{"compound": "TiAu2", "space_group": "I4/mmm", "method": "DFT-PBE", "formation energy [eV per atom]": -0.5}
{"compound": "Th2GeSi3", "space_group": "Imm2", "system": "(103) surface", "method": "r2SCAN+rVV10", "surface energy [J/m²]": 1.0}
{"compound": "Ir6Sn5B2", "space_group": "P-62m", "method": "DFT (LDA)", "volume [Å³ per atom]": 16, "measured": "volume = 16.18 Å³/atom (diffraction)"}
{"compound": "calcite-type GaBO3", "space_group": "R-3c", "method": "r2SCAN+rVV10", "mean electron effective mass [electron masses]": 0.59}